Calculated properties

Q: What does PET-MAD-S 1.6 (machine-learned potential) give for SiO2 in C2?
A: The average volume per atom is 17.0 A^3/atom.
In the lab, SiO2 (P3121) shows a volume of 12.58 Å³/atom (diffraction).

Task: estimate the DFT-PBEsol result for LiIn in Pm$\bar{3}$m, #221.
Answer: electronic DOS in a window of about ±0.2 eV centered on the Fermi energy 0.291 states/eV per atom, mean Fermi velocity ⟨v$_F$⟩ 12.38 10⁵ m/s and energy difference ΔE with respect to the Fd$\bar{3}$m phase 2.80 meV atom⁻¹

Q: What does DFT-PBEsol give for HfSi$_5$C$_6$ in P3m1, #156?
A: The average volume per atom is 11.2 A^3/atom.

Task: estimate the DFT-PBEsol result for matlockite-type SrFBr.
Answer: calculated E$_{gap}$ 5.02 eV

Task: estimate the DFT-r2SCAN result for LiInS$_2$ in I$\bar{4}$2d, #122 (cell parameters taken from LiInSe$_2$).
Answer: calculated minimum direct energy gap 2.425 eV
Measurements on unstrained LiInS2 (orthorhombic wurtzite-type (beta-NaFeO2 type), Pna21) find a band gap of 3.57 eV (single crystal, 300 K, optical absorption edge).

Task: estimate the rVV10 result for Ni$_{11}$Ge$_2$Te$_4$ in P4mm, #99 (biaxially strained by +2% in the (001) plane).
Answer: unit-cell parameter a 3.834 Å, c-axis lattice parameter 18.68 Å, ρ 7.871 g/cc, nearest-neighbor distance averaged over all atoms 2.521 Å, min. Te–1NN distance 2.529 Å and distance from Te to its farthest first-shell neighbor 2.712 Å

Q: What does rev-vdW-DF2 give for Sc$_2$AlN$_3$ in I4/mmm, #139 (biaxially strained by -2.4% in the (110) plane)?
A: The calculated minimum direct energy gap is 0.305 eV.

Q: What does DFT-PBE give for CdZn$_2$O$_3$ in P3m1, #156?
A: The ρ is 5.830 g/cc, the nearest-neighbor distance averaged over all atoms is 2.024 Å, the unit-cell parameter a is 3.368 Å, the c-axis lattice parameter is 8.444 Å and the average O-site bond length (4 nearest neighbors) is 2.084 Å.

Q: What does DFT-PBEsol give for Pt$_6$GeSi$_2$ in P$\bar{6}$2m, #189 (-1% uniaxial strain parallel to [11$\bar{2}$0])?
A: The average volume per atom is 14.7 A^3/atom.

Q: What does DFT-PBEsol give for Al$_4$P$_3$As in R3m, #160?
A: The effective mass of electrons is 0.32 mₑ.

Q: What does DFT-HSE06 give for SbNbO$_4$ in Cmmm, #65?
A: The calculated minimum direct energy gap is 1.222 eV.
When SbNbO4 (Pna21) is measured, the band gap is 3.12 eV (powder).

Q: What does revTPSS give for AlInO$_3$ in R3c, #161 (remark: doubtful: it includes the strain energy of another functional's geometry)?
A: The ΔE$_f$ is -2.31 eV per atom.